Simulation summary

enargite-type copper selenophosphate by HSE06 → calculated minimum vertical gap between the valence and conduction bands 1.07 eV, calculated band gap including spin-orbit coupling 1.01 eV [experiment: band gap = 1.35 eV (optical band gap)]
Tl2SnO3 (space group Pnma) by HSE06 → calculated minimum vertical gap between the valence and conduction bands 1.96 eV
Sr₃W₂O₉ (space group R3̄c) by HSE06 → calculated minimum vertical gap between the valence and conduction bands 4.24 eV, calculated band gap including spin-orbit coupling 4.15 eV, theoretical density 7.12 g/cm3, E_compound − E_competing phases 31 meV/atom
alpha-manganese molybdate by HSE06 → calculated minimum vertical gap between the valence and conduction bands 3.36 eV
AgCuZnSiTe₄ (space group I4̄) by HSE06 → calculated minimum vertical gap between the valence and conduction bands 1.01 eV, theoretical density 5.65 g/cm3, E_compound − E_competing phases 12 meV/atom
Ca₂MgO₃ (space group P3̄m1) by r2SCAN0 → calculated minimum vertical gap between the valence and conduction bands 7.36 eV, theoretical density 3.49 g/cm3, E_compound − E_competing phases 89 meV/atom
NaC₁₀NF₁₄ (space group P1̄) by HSE06 → calculated minimum vertical gap between the valence and conduction bands 5.07 eV
Ba₃SiO₅ (tribarium silicate) (space group I4/mcm) by r²SCAN → calculated minimum vertical gap between the valence and conduction bands 4.04 eV
TbCuTe₂ (space group P3m1) by r2SCANh (remark: 4f levels left out) → calculated minimum vertical gap between the valence and conduction bands 2.13 eV, calculated band gap including spin-orbit coupling 1.02 eV
KCa(CO₃)F (potassium calcium carbonate fluoride) (space group P6̄m2) by HSE06 → calculated minimum vertical gap between the valence and conduction bands 6.17 eV
Al₂WO₆ (space group P4₂/mnm) by HSE06 → calculated minimum vertical gap between the valence and conduction bands 3.05 eV, calculated band gap including spin-orbit coupling 3.05 eV
Ba₄Ta₂O₉ (space group P6̄2m) by r2SCANh → calculated minimum vertical gap between the valence and conduction bands 4.81 eV, calculated band gap including spin-orbit coupling 4.77 eV, theoretical density 6.76 g/cm3, E_compound − E_competing phases 21 meV/atom